SiGe (space group R3m) (+0.5% biaxial strain in the (0001) plane) was studied in DFT-PBE (remark: without LO-TO splitting), where its top zone-centre optical mode equals 443 cm^-1. Experiment gives Si0.5Ge0.5 (diamond-type random alloy, Fd-3m) a highest zone-centre phonon of 490 cm⁻¹ (film, 300 K, Raman scattering).
WTa₅Cr₂N₈ (space group C2/m, No. 12) (FM ordering) was studied in DFT-r2SCAN (remark: doubtful), where its average volume per atom equals 10.2 Å3/atom.
Within DFT-PBE, fcc Fe (space group Fm3̄m, No. 225) (remark: not the ground state; doubtful) is found to have a bulk modulus B of 205 GPa. When it is measured, the bulk modulus is 127 GPa (fcc, zero-pressure value from linear pressure fit, synchrotron X-ray diffraction).
Within LDA (VWN), Co₂FeMg (space group Fm3̄m, No. 225) is found to have a near-Fermi-level density of states (DOS, window half-width ≈ 0.2 eV) of 0.756 states/eV per atom, an average vF of 2.439 10⁵ m/s, a spin polarization P close to the Fermi level of -47.57 % and a largest single-site spin moment (m_max) of 2.595 Bohr magnetons.
Within DFT-r2SCAN, YAl₄BN₆ (space group P3m1, No. 156) (at 3 GPa) is found to have a me* of 1.84 m₀.
Within DFT-PBE, TaSi (space group Cmmm) is found to have a softest optical mode frequency at q = 0 (negative if unstable) of -90.81 cm^-1.
Within DFT-PBE, HfZrSi₂O₈ (space group P2, No. 3) is found to have an average volume per atom of 11.4 Å3/atom.
Within DFT-PBEsol, CsRbGa6 (space group Cm) (+1.8% shear strain between [010] and [100]) is found to have a mean nearest-neighbour (NN) spacing of 2.812 Å, a minimum first-shell distance around Rb of 3.566 Å and a maximum first-shell Rb–neighbour separation r_max of 4.164 Å.